Computed values

crystal  space group  case  theory  remark  result  observed
Pb$_{5}$ZnSe$_{6}$ (lead zinc selenide)  C2/m  -  HISS+SOC  -  calculated minimum vertical band gap 1.047 eV  -
Bi$_{2}$Ti$_{4}$O$_{11}$ (bismuth titanium oxide)  C2/m  -0.5% uniaxial strain along [010]  HSE06  -  calculated minimum vertical band gap 4.046 eV; total energy per atom referenced to zero strain 0.234 meV/atom; σ$_{uniaxial}$ (tensile > 0) -1.245 GPa  -
Ag2InAlTe4  I-4  -  HSE06  -  calculated minimum vertical band gap 1.479 eV; hole effective mass (harmonic mean over directions) 0.294 mₑ  -
SrTiN2  R-3m  -  HSE06  doubtful  calculated minimum vertical band gap 1.557 eV  SrTiN2 (P4/nmm): band gap = 1.63 eV (polycrystal, optical absorption edge)
PSI  P3m1  -  GW (G₀W₀@r2SCAN)  -  calculated minimum vertical band gap 1.731 eV  -
SrLa$_{2}$S$_{2}$F$_{4}$  I4/mmm  +1% biaxial strain in the (001) plane, other dimensions held  evGW@r2SCAN  -  calculated minimum vertical band gap 4.526 eV  -
Rb2AuCuSe2  C2/m  -  DD-r2SCANH  -  calculated minimum vertical band gap 3.168 eV  -
HgPb$_{2}$Cl$_{4}$ (mercury lead chloride)  C2/m  on the lattice of HgPb2Br4  rev-vdW-DF2  -  calculated minimum vertical band gap 1.995 eV  -
H$_{2}$InBr$_{5}$  P1  -  r2SCAN+D3(BJ)  -  calculated minimum vertical band gap 3.262 eV  -
Hg2Pb5S4Se3  R3m  -  HSE06  -  calculated minimum vertical band gap 1.135 eV; hole effective mass (harmonic mean over directions) 0.658 mₑ  -
SrGeTeO$_{6}$  P312  -  GW (G₀W₀@r2SCAN)  -  calculated minimum vertical band gap 6.240 eV  -
MgTiN$_{2}$ (magnesium titanium nitride)  I4$_{1}$/amd  -  HSE06  -  calculated minimum vertical band gap 0.756 eV  -
RbKNaP (rubidium potassium sodium phosphide)  F$\bar{4}$3m  -  r2SCAN  -  calculated minimum vertical band gap 1.503 eV  -
TlAgNa₂Br₃Cl₃  P1  -  sX-LDA  doubtful: the cell may not be fully relaxed  calculated minimum vertical band gap 1.607 eV  -
Li-Sc-Pt-Sn compound LiScPtSn  F$\bar{4}$3m  +1% biaxial strain in the (001) plane  TPSS  -  calculated minimum vertical band gap 1.353 eV  -
La$_{4}$Y$_{2}$O$_{9}$ (lanthanum yttrium oxide)  P3m1  -  r2SCAN  -  calculated minimum vertical band gap 4.370 eV  -